silica (SiO₂) in P2₁2₁2₁, no. 19, biaxially strained by -1% in the (001) plane by DFT-PBEsol -> a 6.965 Å, b-axis length 7.064 Å, unit cell dimension c 7.123 Å, crystal density 2.278 g/cm3, average nearest-neighbor distance ⟨d_NN⟩ 1.620 Å, smallest first-neighbour distance of oxygen 1.620 Å [lab value: SiO2 (P212121): a = 7.09, b = 7.22, c = 7.3 Å (diffraction, on the paper's own axes); unstrained SiO2 (β-tridymite, P212121): density = 2.239 g/cm³ (428 K)]